Computed values

RPA@r2SCAN predicts that Li3AgCl4 (space group I-42m) has a formation energy of -1.70 eV per atom.
DFT (PBEsol) predicts that Sc$_2$Zr$_2$Cd (space group I4/mmm) has a formation energy of -0.14 eV per atom.
DFT (PBEsol) predicts that Ta$_3$NbTi$_2$C$_6$ (space group P3m1) has a formation energy of -0.79 eV per atom.
DFT (PBEsol) predicts that Au$_2$ZnSnSeTe$_3$ (space group Cm) has a formation energy of -0.13 eV per atom.
RPA@r2SCAN predicts that Ba2PtH4 (space group I4/mmm) has a formation energy of -0.65 eV per atom.
PET-OMat-S (machine-learned potential) predicts that KTlInNbTe$_4$ (space group I222) has a formation energy of -0.47 eV per atom.
MACE-MPA-0 (machine-learned potential) gives Mg$_3$Cd$_3$S$_4$Te$_2$ (space group P3m1) a formation energy of -0.84 eV per atom.
DFT (PBEsol) predicts that AuGaSe$_2$ (space group P$\bar{4}$m2) has a formation energy of -0.26 eV per atom.
hybrid DFT (HSE06) gives Ni3Zn3Ga (space group R-3m) a formation energy of -0.27 eV per atom.
DFT-LDA predicts that Sc$_5$YN$_6$ (space group Pmmm) (remark: doubtful: it includes the strain energy of another functional's geometry) has a formation energy of -2.25 eV per atom.
RPA@r2SCAN gives Ti$_4$N (space group Cmmm) a formation energy of -0.77 eV per atom.
optB88-vdW gives LuZr$_2$N$_3$ (space group P$\bar{3}$m1) a formation energy of -2.25 eV per atom.
MACE-MPA-0 (machine-learned potential) gives Ti$_2$Se (space group P6$_3$/mmc) a formation energy of -0.67 eV per atom.
MACE-MPA-0 (machine-learned potential) predicts that La$_2$CuGaSb (space group P4/mmm) has a formation energy of -0.47 eV per atom.
DFT (PBEsol) predicts that CdMg$_3$O$_4$ (space group P$\bar{4}$m2) has a formation energy of -2.21 eV per atom.
r2SCAN+rVV10 predicts that Y$_2$RuSi (space group Amm2) has a formation energy of -0.68 eV per atom.
DFT-LDA predicts that InGa$_3$Al$_4$P$_8$ (space group R3m) (remark: doubtful: it includes the strain energy of another functional's geometry) has a formation energy of -0.49 eV per atom.
In the lab, KN3 (I4/mcm) shows a formation enthalpy of -1.4 kJ/mol (298 K). PET-MAD-S 1.6 (machine-learned potential) predicts that KN3 (space group R-3m) has a formation energy of -0.23 eV per atom.
DFT (r2SCAN) gives Mn$_3$CrAl$_2$B$_4$ (space group Cm) (remark: doubtful) a formation energy of -0.37 eV per atom.
Experimentally, Pt2Al3 (P-3m1) has a formation enthalpy of -475 kJ/mol, or -0.9846 eV/atom (quoted from the de Boer and Pretorius compilations). rSCAN gives Pt$_2$Al$_3$ (space group I4/mmm) (remark: doubtful: it includes the strain energy of another functional's geometry) a formation energy of -0.88 eV per atom.
DFT-LDA gives AgAuSn$_2$ (space group P4/mmm) a formation energy of 0.02 eV per atom.
DFT (r2SCAN) predicts that Sc$_6$InGaN$_8$ (space group R3m) has a formation energy of -1.64 eV per atom.
PET-OMat-S (machine-learned potential) predicts that Mo$_2$Nb$_3$N$_5$ (space group P$\bar{6}$m2) has a formation energy of -0.83 eV per atom.
WC predicts that SiGe7 (space group R3) (remark: doubtful: it includes the strain energy of another functional's geometry) has a formation energy of 0.12 eV per atom.
r2SCAN+rVV10 gives MoVTe$_4$ (space group P$\bar{6}$m2) a formation energy of -0.36 eV per atom.
DFT-LDA gives Ag$_2$InScSe$_3$S (space group P1) (remark: doubtful: it includes the strain energy of another functional's geometry) a formation energy of -0.65 eV per atom.
r2SCAN+D3(BJ)-ATM gives Sc$_2$In$_2$Al$_3$N$_7$ (space group R3m) a formation energy of -1.15 eV per atom.
PET-OMat-S (machine-learned potential) predicts that La2Co4B2SiGe (space group Amm2) has a formation energy of -0.52 eV per atom.
RPA@r2SCAN predicts that Sr$_2$HFCl$_2$ (space group P$\bar{4}$m2) has a formation energy of -2.69 eV per atom.
SevenNet-l3i5 (machine-learned potential) predicts that Li$_2$Cd$_2$PSb (space group R3m) has a formation energy of -0.40 eV per atom.
PET-OMat-S (machine-learned potential) gives TaRhNi (space group P63/mmc) a formation energy of -0.41 eV per atom.
DFT (r2SCAN) gives Ta$_3$Al$_5$ (space group Cmmm) a formation energy of -0.27 eV per atom.